compound; symmetry; system; functional; remark; result; lab value
Hf2Ag; I4/mcm; (111) surface; r2SCAN+rVV10; -; specific surface energy 1.86 J/m^2; -
Ta2MoBe2(201) surface; P4/mbm, tetragonal; -; r²SCAN; -; specific surface energy 3.11 J/m^2; -
Hf2Zn3Al3; P4mm, tetragonal; -; r²SCAN; -; "elastic shear modulus 83 GPa; modulus of elasticity 201 GPa"; -
Cu9Al27As18TeSe17; Pmm2; -; r2SCANh; -; calculated bandgap energy 1.90 eV; -
Sr3Ga4O9; R32, rhombohedral; -; r²SCAN; -; magnetic moment 0.00 Bohr magnetons per atom; -
AgZn15Sn16Sb32; P-4; -; PBEsol; -; bulk modulus B 47 GPa; -
Pt2Mo-type MoNi2; Immm; -; PBEsol; -; "elastic shear modulus 108 GPa; modulus of elasticity 284 GPa"; -
ordered In0.875Al0.125Sb(110) surface; F-43m, cubic; -; RPBE; relaxed again to a volume 9% larger than its try's; RPBE adsorption energy of C 4.22 eV; -
sodium thiocyanate; Pnma, orthorhombic; -; r2SCAN+rVV10; -; mean atomic volume 17.9 Å³/atom; volume 19.36 Å³/atom (diffraction)
Bi7FeSb24Se48; Cm; -; r2SCAN+rVV10; the magnetic order is undecided; "max. atomic moment 3.63 Bohr magnetons; magnetization 0.00 T; energy of the lowest non-ferromagnetic order relative to the ferromagnetic state -1 meV per magnetic atom"; -
γ-Ni31Si12; -; neutral nickel-site vacancy, Ni-rich limit; r²SCAN; -; defect formation energy 0.56 eV; -
clinopyroxene NaMnGe2O6; -; -; r2SCAN+U; -; "elastic shear modulus 48 GPa; modulus of elasticity 122 GPa"; -
La5Pb3; P63/mcm; (0001) surface; r²SCAN; -; WF 2.66 eV; -
Zn3BeSe4; P-43m, cubic; -; HSE06+D3; -; magnetic moment 0.00 Bohr magnetons per atom; -
gallium selenide; I4/mcm, tetragonal; -; r2SCAN+rVV10; -; calculated bandgap energy 0.17 eV; GaSe (layered): band gap 2.05 eV
Bf-titanium monoboride; -; -; r2SCAN+rVV10; -; mean atomic volume 10.5 Å³/atom; TiB (Pnma): volume 10.67 Å³/atom (diffraction)
Ag3AuCd; P21/m, monoclinic; -; r²SCAN; -; mean atomic volume 17.8 Å³/atom; -
LaPd6Sn4; P-6m2, hexagonal; neutral tin-site vacancy; PBEsol; -; M_tot(with vacancy) − M_tot(pristine) 0.00 Bohr magnetons; -
LiCoGa5; P4/mbm, tetragonal; -; r²SCAN; -; calculated bandgap energy 0.00 eV; -
Ca3Ga3Si2; Cmcm, orthorhombic; -; r²SCAN; -; magnetic moment 0.00 Bohr magnetons per atom; -
Ba3BiN; P63/mmc; -; r²SCAN; -; "ρ 6.13 g cm⁻³; ΔE vs. competing phases -136 meV per atom; crystal binding energy relative to isolated atoms 3.67 eV per atom"; -
Co6Si2B(11-21) surface; P-62m, hexagonal; -; r²SCAN; -; O adsorption energy (r2SCAN) -1.114 eV; -
In2SnSe; I-42d, tetragonal; -; HSE06; -; calculated smallest direct gap 0.12 eV; -
NdCu2Mn5O12(011) surface; Immm, orthorhombic; -; r²SCAN; -; specific surface energy 1.37 J/m^2; -
La2Mg5Ag3; Cmc21, orthorhombic; -; r2SCAN+rVV10; -; "ρ 5.06 g cm⁻³; ΔE vs. competing phases 38 meV per atom; crystal binding energy relative to isolated atoms 2.88 eV per atom; electronic DOS g(EF) 0.67 per eV per atom"; -
zinc-blende lithium fluoride; -; -; r²SCAN; -; mean atomic volume 9.9 Å³/atom; LiF (Fm-3m): volume 8.17 Å³/atom (diffraction)
CsTlO2; P63/mmc, hexagonal; -; HSE06; -; calculated smallest direct gap 2.29 eV; -
AgZnGaTe3; Cm, monoclinic; -; r2SCAN+rVV10; -; area fraction of the dominant facet family in the Wulff shape 38 %; -
ordered Sr2.5Ca0.5AlO4F; Fmm2, orthorhombic; -; r²SCAN; -; formation energy from the elements -3.36 eV per atom; -
CoPdGe2(111) surface; Pmc21, orthorhombic; -; r²SCAN; -; specific surface energy 1.48 J/m^2; -
Pb15FeS48; Cm; (001) surface; r2SCAN+rVV10; -; specific surface energy 0.30 J/m^2; -
strontium hexaboride(111) surface; Pm-3m, cubic; -; r²SCAN; -; WF 4.28 eV; SrB6 (Pm-3m): work function 2.7 eV (effective Richardson value, thermionic emission)